Tl<sub>3</sub>AsSe<sub>4</sub> (Pnma); G0W0@r2SCAN; calculated G0W0 band gap 1.63 eV
Cd2GeSiAs4 (I-4); G0W0@r2SCAN; calculated G0W0 band gap 1.02 eV
alumotantite (AlTaO<sub>4</sub>); G0W0@r2SCAN; calculated G0W0 band gap 5.54 eV
wurtzite GaP (P63mc); G0W0@r2SCAN; calculated G0W0 band gap 2.37 eV; vs observed: GaP (P63mc): band gap 2.19 eV (nanostructure, film, 10 K, photoluminescence excitation)
Sc2O2S (P63/mmc); G0W0@r2SCAN; calculated G0W0 band gap 3.88 eV
GeS<sub>3</sub> (P2<sub>1</sub>/m); G0W0@r2SCAN; calculated G0W0 band gap 1.47 eV; vs observed: GeS3 (amorphous): optical gap 2.73 eV
InSiTe3 (P-31m); G0W0@r2SCAN; calculated G0W0 band gap 1.07 eV
SbSe<sub>2</sub> (C2/m); G0W0@r2SCAN; calculated G0W0 band gap 1.29 eV
In2HfI6 (R-3); G0W0@r2SCAN; calculated G0W0 band gap 3.15 eV
NaGa(SeO<sub>4</sub>)<sub>2</sub> (C2/m); G0W0@r2SCAN; calculated G0W0 band gap 6.10 eV
Bi(N3)3 (P-1); G0W0@r2SCAN; calculated G0W0 band gap 3.96 eV
HgIn2O4 (Fd-3m); G0W0@r2SCAN; calculated G0W0 band gap 1.74 eV